Simulation summary

andalusite (Al₂SiO₅), -2.25% biaxial strain in the (001) plane
functional: PBE
length of lattice vector a: 7.700 angstrom
cell length b: 7.801 angstrom
c: 5.691 angstrom
crystal density: 3.149 g/cm3
mean nearest-neighbour (NN) spacing: 1.705 angstrom
min. O–1NN distance: 1.626 angstrom
experiment: Al2SiO5 (Pnnm): a = 7.799, b = 7.905, c = 5.559 Å (295 K, diffraction, on the paper's own axes); unstrained Al2SiO5 (andalusite, Pnnm): density 3.16 g/cm³ (printed as specific gravity)

molybdenum tungsten aluminum nitride MoWAl₂N₄ (space group #156)
functional: r2SCAN+rVV10
DOS within ~0.4 eV of EF: 0.570 states/eV per atom

Ti₂CuAl intermetallic (space group #65), +2.4% uniaxial strain along [100]
functional: rev-vdW-DF2
DOS within ~0.2 eV of EF: 1.110 states/eV per atom
Fermi-surface average of vF: 2.808 10⁵ m/s

BiSbTe3, sheet
functional: PBEsol
EA: 4.40 eV

platinum silicide Pt₂Si (space group #189), -4.5% biaxial strain in the (0001) plane, other dimensions held
functional: PBEsol
DOS within ~0.2 eV of EF: 0.198 states/eV per atom
elastic strain energy: 110.4 meV atom⁻¹
average in-plane stress (tensile positive): -31.16 GPa

Mg₂SnGeO₆ (space group #146), at 2 GPa
functional: PBEsol
length of lattice vector a: 5.114 angstrom
c: 13.78 angstrom
crystal density: 5.360 g/cm3
mean nearest-neighbour (NN) spacing: 1.951 angstrom
min. Ge–1NN distance: 1.875 angstrom
maximum first-shell bond length around germanium: 1.972 angstrom

BaSrHfGeO6 (space group F-43m)
functional: r2SCAN
mean atomic volume: 12.7 Å^3/atom

CaCuP (space group P63/mmc), +0.5% biaxial strain in the (0001) plane
functional: PBEsol
remark: doubtful
average in-plane stress (tensile positive): 1.393 GPa

tungsten molybdenum selenide WMoSe₄, 2D slab, +0.5% biaxial strain in its plane
functional: PBE+SOC
ionization potential (IP): 5.05 eV

W₃CoGe₂Si₆ (space group #12)
functional: SevenNet-l3i5 (machine-learned potential)
lowest Γ-point phonon frequency excluding acoustic modes (imaginary reported as negative): 70.74 1/cm

Li₄TaBiV₂O₁₂ (space group #146), +1.6% biaxial strain in the (0001) plane
functional: PBEsol
length of lattice vector a: 5.166 angstrom
c: 26.91 angstrom
crystal density: 5.700 g/cm3
mean nearest-neighbour (NN) spacing: 1.876 angstrom
min. Ta–1NN distance: 1.876 angstrom
maximum first-shell bond length around tantalum: 1.876 angstrom

cubic perovskite SrIrO₃ (space group #221)
functional: PET-OMat-S (machine-learned potential)
mean atomic volume: 12.9 Å^3/atom

lanthanum yttrium aluminum oxide LaYAl₂O₆ (space group #44)
functional: MACE-MPA-0 (machine-learned potential)
E_form: -3.44 eV/atom

lanthanum antimonide La₅Sb₃ (space group #193)
functional: PBE
crystal density: 6.646 g/cm3
mean nearest-neighbour (NN) spacing: 3.263 angstrom
length of lattice vector a: 9.568 angstrom
c: 6.680 angstrom
avg. NN distance at the Sb site (11 neighbors): 3.520 angstrom
experiment: a = 9.42, c = 6.62 Å (D8_8)

GeZrO₄ (space group #166)
functional: r2SCAN
mean atomic volume: 10.1 Å^3/atom
experiment: GeZrO4 (I41/a): volume 10.41 Å³/atom (diffraction)

AuCuSn₂ intermetallic (space group #164), +1% biaxial strain in the (0001) plane
functional: RPBE
mean atomic volume: 22.6 Å^3/atom

InGa intermetallic (space group #39), +1.2% uniaxial strain along [001]
functional: LDA
mean atomic volume: 23.0 Å^3/atom

SbFeO₃ (space group #161), -0.5% biaxial strain in the (0001) plane
functional: PBEsol
mean atomic volume: 12.2 Å^3/atom

SiPb (space group F-43m)
functional: PW91
E_form: 0.42 eV/atom

niobium phosphide NbP (space group #187), +1.5% biaxial strain in the (0001) plane, other dimensions held
functional: WC
DOS within ~0.2 eV of EF: 0.278 states/eV per atom
Fermi-surface average of vF: 3.155 10⁵ m/s

tungsten oxide WO₂ (space group #194)
functional: rev-vdW-DF2
mean atomic volume: 11.6 Å^3/atom
experiment: WO2 (P21/c): volume 11.09 Å³/atom (diffraction)

Sn3SiO8 (space group R-3)
functional: rigid-ion Morse (force field)
C44: 100.6 GPa
isotropic Poisson ratio (VRH): 0.304
polycrystalline longitudinal sound velocity: 7.593 km/s
transverse sound velocity vt of the polycrystalline aggregate: 4.027 km/s
Debye temperature from elastic wave velocities: 616.1 K

2H-GaAs
functional: PBE
bulk modulus: 61 GPa
experiment: GaAs (zincblende, F-43m): bulk modulus 75.3 GPa

strontium hafnium titanium oxide Sr₂HfTiO₆ (space group #123), -1.6% biaxial strain in the (001) plane
functional: PET-MAD-S 1.6 (machine-learned potential)
mean atomic volume: 12.6 Å^3/atom

Li₃AsO₄ (space group #31), +2.4% uniaxial strain along [001]
functional: LDA
me*: 0.60 m₀

rubidium silver oxide RbAgO (space group #139), -0.5% biaxial strain in the (100) plane
functional: PET-OMat-S (machine-learned potential)
mean atomic volume: 25.4 Å^3/atom
experiment: unstrained RbAgO (I4/mmm): volume 23.74 Å³/atom (diffraction)

ReCuZnAl intermetallic (space group #99), at 8 GPa
functional: WC
DOS within ~0.2 eV of EF: 0.725 states/eV per atom
Fermi-surface average of vF: 4.310 10⁵ m/s

PdAuAg₆ intermetallic (space group #123), -2% uniaxial strain along [001]
functional: EAM (force field)
elastic strain energy: 1.122 meV atom⁻¹
tension-positive uniaxial stress: -1.063 GPa

Ga3PAs2 (space group P63mc)
functional: PBE
E_form: -0.35 eV/atom

thallium mercury bismuth fluoride Tl₂HgBiF₆ (space group #225)
functional: PBEsol
crystal density: 7.536 g/cm3
mean nearest-neighbour (NN) spacing: 2.474 angstrom
length of lattice vector a: 9.367 angstrom
avg. NN distance at the Tl site (12 neighbors): 3.313 angstrom

tungsten molybdenum nitride WMo₂N₃ (space group #164), -1% uniaxial strain along [0001]
functional: PBEsol
mean atomic volume: 9.8 Å^3/atom

CrFeCN (space group #156), -2.4% biaxial strain in the (0001) plane, other dimensions held
functional: PBE
remark: doubtful
maximum first-shell bond length around nitrogen: 2.101 angstrom